Q: What does AM05 give for Al substituting for Ge (site 5 of 5) in GeC in Cm (1 in 15) (remark: doubtful: it includes the strain energy of another functional's geometry)?
A: The substitution energy is 0.27 eV.

Q: What does r²SCAN give for monoclinic Cu2GeSe3 in Cc, monoclinic?
A: The lattice constant a is 6.784 Å, the lattice constant b is 11.82 Å, the lattice constant c is 6.828 Å, the density is 5.608 g/cm³, the mean distance to the nearest neighbour is 2.385 Å and the β of the conventional cell is 109.2 °.
Experiment gives it a = 6.77, b = 11.862, c = 6.771 Å (single crystal, 293 K, single-crystal X-ray diffraction, on the paper's own axes). Experiment gives Cu2GeSe3 (tetragonal) a density of 5.57 g/cm³ (300 K).

Task: estimate the GGA-PBE result for monoclinic PdPtTe4 in P2_1/c, monoclinic (remark: doubtful: it includes the strain energy of another functional's geometry).
Answer: energy of formation -0.26 eV/atom

Q: What does GGA-PBEsol give for a (10-10)-oriented surface of rhombohedral CuAl in R-3m, rhombohedral (6.3 Å thick)?
A: The density of states within about 0.2 eV of the Fermi level is 0.331 states/eV per atom.

Task: estimate the PBEsol+D3(BJ) result for the neutral Hg vacancy (site 1 of 3) in triclinic Hg5CdTe6 in P1, triclinic (cell size N_atoms = 24).
Answer: calculated widest gap near the Fermi level 0.404 eV and calculated gap between filled and empty levels 0.000 eV

Q: What does HSE06@PBE give for chalcopyrite CdSiAs2 in I-42d, tetragonal?
A: The calculated band gap is 1.29 eV.
Experiment gives CdSiAs2 (I-42d) a band gap of 1.55 eV (chalcopyrite, at Γ).

Q: What does PBE+D3(BJ) give for trigonal Zr3HfP4I4 in P3m1, trigonal?
A: The elastic constant C33 is 48.82 GPa, the elastic constant C44 is 14.42 GPa, the highest zone-centre vibration of the computed cell is 326.2 cm⁻¹, the energy of mixing from ZrPI and HfPI in the P3m1 structure is 0.196 meV/atom and the Poisson's ratio (Hill average) is 0.204.

Q: What does GGA-PBE give for a P dopant on a S site in rock salt BaS (1 in every 16 substituted)?
A: The largest spin moment on one atom is 0.781 μB.

Task: estimate the GGA-PBE result for the (110) surface of galena (PbS) in Fm-3m (6.4 Å film).
Answer: mean distance to the nearest neighbour 2.919 Å, distance between the film's outermost nuclei 4.011 Å and shortest distance between two atoms 2.919 Å

Task: estimate the GGA-PBEsol result for a Cd dopant on an In site (site 2 of 3) in orthorhombic In5Th3 in Cmcm, orthorhombic (1 in every 20 substituted).
Answer: density of states within about 0.4 eV of the Fermi level 0.563 states/eV per atom

Q: What does GGA-PBEsol give for tetragonal HfSnPb2O6 in P4mm, tetragonal?
A: The volume is 13.9 Å³/atom.

Q: What does LDA give for a nanosheet of Pt3SSe5 (remark: doubtful)?
A: The electron affinity is 4.47 eV.

Task: estimate the GGA-PBEsol result for a nanosheet of Sn2SSe.
Answer: lattice constant a 4.126 Å, lattice constant b 4.235 Å, mean distance to the nearest neighbour 2.627 Å, height between the outermost atoms 2.767 Å and mean distance from Sn to its 3 nearest neighbours 2.749 Å

Task: estimate the GGA-PBEsol result for wurtzite ZnS in P6_3mc, hexagonal.
Answer: volume 19.2 Å³/atom
Experiment gives ZnS (P63mc) a volume of 19.81 Å³/atom (diffraction).

Task: estimate the GGA-PBEsol result for monoclinic MnCrO4 in P2_1/m, monoclinic.
Answer: lattice constant a 4.626 Å, lattice constant b 2.871 Å, lattice constant c 9.119 Å and β of the conventional cell 91.42 °

Q: What does r²SCAN+rVV10 give for a (101)-oriented surface of tetragonal InTlSe2 in I4/mcm, tetragonal (7.6 Å thick)?
A: The ionization energy is 5.02 eV.

Q: What does GGA-PBEsol give for the (100) surface of Pt3Au2Cu in C2/m (17.0 Å film)?
A: The density of states within about 0.2 eV of the Fermi level is 0.605 states/eV per atom.

Q: What does LDA give for the (001) surface of Co3Ni2Si10 in C2/m (8.0 Å film)?
A: The density of states within about 0.2 eV of the Fermi level is 0.489 states/eV per atom.

Task: estimate the PBE+D3(BJ) result for a nanosheet of monoclinic SnTaSe4 in P2/m, monoclinic (1-layer-thick film).
Answer: density of states within about 0.2 eV of the Fermi level 0.424 states/eV per atom

Q: What does GGA-PBEsol give for PtAs in P63/mmc?
A: The volume is 17.6 Å³/atom.

Task: estimate the GGA-PBEsol result for Ni at a substitutional site in fcc Ru (1 in every 27 substituted).
Answer: density of states within about 0.4 eV of the Fermi level 1.008 states/eV per atom

Q: What does GGA-PBEsol give for a Cu dopant on an Au site in A15 AuTi3 (1 in every 8 substituted)?
A: The substitution energy is 1.41 eV.

Q: What does r²SCAN give for the (101) surface of AuTl2 in I4/mcm (6.7 Å film) (remark: doubtful: it includes the strain energy of another functional's geometry)?
A: The surface energy is 0.36 J/m2.

Task: estimate the r²SCAN result for rhombohedral SnSi7C8 in R3m, rhombohedral.
Answer: lattice constant a 3.139 Å and lattice constant c 61.88 Å

Task: estimate the r²SCAN result for an Ag dopant on a Zn site (site 1 of 2) in rhombohedral ZnMgTe2 in R3m, rhombohedral (1 in every 8 substituted).
Answer: lattice constant a 4.434 Å, lattice constant c 44.10 Å, mean distance from the doped site to its 4 nearest neighbours 2.774 Å and change in volume per atom 0.570 %

Task: estimate the LDA result for a Sr dopant on a Cs site in tetragonal Cd4CsAs3 in P4/mmm, tetragonal (1 in every 4 substituted).
Answer: substitution energy -0.09 eV

Q: What does GGA-PBE give for Ga6AsP3Sb2 in P1?
A: The hole mass (harmonic mean over directions) is 0.119 m_e.

Task: estimate the rev-vdW-DF2 result for monoclinic SnGeSeTe in Pm, monoclinic.
Answer: volume 27.8 Å³/atom

Q: What does optB86b-vdW give for neutral antisite Si on the Ge sublattice (site 1 of 5) in monoclinic SiGe5N8 in Pm, monoclinic (supercell size: 42 atoms, reference: pure elements) (remark: doubtful: it includes the strain energy of another functional's geometry)?
A: The defect formation energy is -2.57 eV.

Q: What does GGA-PBE give for Li2Ga2AlGe in P1?
A: The density of states within about 0.4 eV of the Fermi level is 0.253 states/eV per atom.

Task: estimate the GGA-PBE result for a vanadium dopant on a Ta site in trigonal WNbTaP3 in P3m1, trigonal (1 in every 4 substituted).
Answer: lattice constant a 3.286 Å, lattice constant c 9.834 Å, mean distance from the doped site to its 6 nearest neighbours 2.475 Å and change in volume per atom -1.153 %

Q: What does SCAN give for Cd3SSeTe in P3m1 (remark: doubtful: it includes the strain energy of another functional's geometry)?
A: The energy of formation is -0.61 eV/atom.